Calculations on cubic Co-Al compound Co7Al (Fm-3m) (-0.75% [001] uniaxial strain) with PBEsol+SOC yield a magnetic moment of 1.26 μB per atom. With GAM, we obtain for rhombohedral Hf-Co-Zn compound Hf3Co4Zn (R-3m) a magnetic moment of 0.26 μB per atom. With WC, we obtain for monoclinic Co-Ni-Fe compound CoNi2Fe3 (C2/m) a magnetic moment of 1.67 μB per atom. With BEEF-vdW, we obtain for Co2NiAl (P4/mmm) a magnetic moment of 0.73 μB per atom. Calculations on rhombohedral Cr-Ir compound CrIr3 (R-3m) with BLYP yield a magnetic moment of 0.29 μB per atom. With DFT-HSE06, we obtain for monoclinic Fe-Pt-Ni compound FePtNi10 (C2/m) a magnetic moment of 1.04 μB per atom. Calculations on rhombohedral NaRhF6 (sodium rhodium fluoride) (R-3) with DFT (LDA) yield a magnetic moment of 0.25 μB per atom. Calculations on tetragonal Sc-Co-Pt compound Sc5Co4Pt (P4/mmm) with r2SCAN+rVV10 yield a magnetic moment of 0.13 μB per atom. Calculations on rhombohedral Nb-Co-Ir compound Nb2CoIr3 (R-3m) with DFT-r2SCAN yield a magnetic moment of 0.34 μB per atom. Calculations on CoAlGe (P4/nmm) (-1% biaxial strain in the (110) plane) with r2SCAN+rVV10 yield a magnetic moment of 0.19 μB per atom. With TM, we obtain for tetragonal Sc-Ir-Au compound Sc4IrAu (P4/mmm) (cell parameters taken from Ti4IrAu) a magnetic moment of 0.49 μB per atom. Calculations on trigonal VPt2S5Se (P3m1) with TM yield a magnetic moment of 0.12 μB per atom. Calculations on tetragonal CaMo2O4 (calcium molybdenum oxide) (I4_1/amd) (+1.2% [100] uniaxial strain) with DFT-r2SCAN yield a magnetic moment of 0.00 μB per atom. With DFT (LDA), we obtain for Ti4MoCu3 (P4/mmm) a magnetic moment of 0.15 μB per atom. With PBEsol+SOC, we obtain for La2GaCoO6 (R-3) (on the lattice of La2InGaO6) a magnetic moment of 0.34 μB per atom. Calculations on tetragonal Rb2CrH5 (rubidium chromium hydride) (P4/mmm) with DFT-PBEsol (remark: not the ground state) yield a magnetic moment of 0.38 μB per atom. Calculations on monoclinic Co-Cu compound CoCu3 (C2/m) with DFT-HSE06 yield a magnetic moment of 0.50 μB per atom. Calculations on BaNi3O4 (Cmmm) (on the lattice of BaCu3O4) with optB86b-vdW yield a magnetic moment of 0.25 μB per atom. With DFT-r2SCAN, we obtain for orthorhombic La2CoAg3Si4 (lanthanum cobalt silver silicide) (C222) (remark: not the ground state) a magnetic moment of 0.17 μB per atom. As measured, NiPtF6 (R-3) has a saturation moment per atom of 0.136 μB (LiSbF6 type, 4.2 K, magnetization vs 1/H). Calculations on rhombohedral NiPtF6 (nickel platinum fluoride) (R-3) with PBEsol+U yield a magnetic moment of 0.25 μB per atom. Calculations on Ti3Cu4 (I4/mmm) with r2SCAN+D3(BJ)-ATM yield a magnetic moment of 0.06 μB per atom. Calculations on tetragonal Mn-Fe-Au-Al compound MnFeAuAl3 (I4/mmm) with DFT-PBEsol yield a magnetic moment of 0.34 μB per atom. Calculations on Ba2RuInO6 (Fm-3m) (+1.5% biaxial strain in the (111) plane, other dimensions held) with r2SCAN+D3(BJ)-ATM (remark: not the ground state) yield a magnetic moment of 0.30 μB per atom. Experiment gives SrRuO3 (orthorhombic perovskite, Pnma) a saturation moment per atom of 0.32 μB (single crystal, magnetization). Calculations on SrRuO3 (I4/mcm) with mBEEF yield a magnetic moment of 0.40 μB per atom. Calculations on tetragonal Fe6SbSi (P4/mmm) with DFT-r2SCAN (remark: doubtful: it relaxed to a cell whose proportions differ from the given one's by over 8%) yield a magnetic moment of 1.84 μB per atom. With DFT-PBEsol, we obtain for hexagonal Fe-Al-Pb compound Fe3Al2Pb (P-6m2) a magnetic moment of 0.89 μB per atom. With LC-ωPBE, we obtain for cubic Eu2FeH6 (europium iron hydride) (Fm-3m) (under biaxial strain of +1% in the (001) plane) a magnetic moment of 1.56 μB per atom. With DFT-r2SCAN, we obtain for EuAgTeF (P4/nmm) (on the lattice of EuAgSeF) a magnetic moment of 1.75 μB per atom. Calculations on CrMoNi10 (I4/mmm) with DFT-PBEsol yield a magnetic moment of 0.37 μB per atom. With r2SCAN+SOC, we obtain for monoclinic Cu2NiSiO4 (P2/m) (+1.6% [001] uniaxial strain) a magnetic moment of 0.25 μB per atom. With DFT-PBEsol, we obtain for Ti2NbCo6Ga3 (Immm) a magnetic moment of 0.33 μB per atom. Calculations on monoclinic Ag-Pd-Ni compound Ag2Pd2Ni (P2/m) with WC yield a magnetic moment of 0.14 μB per atom.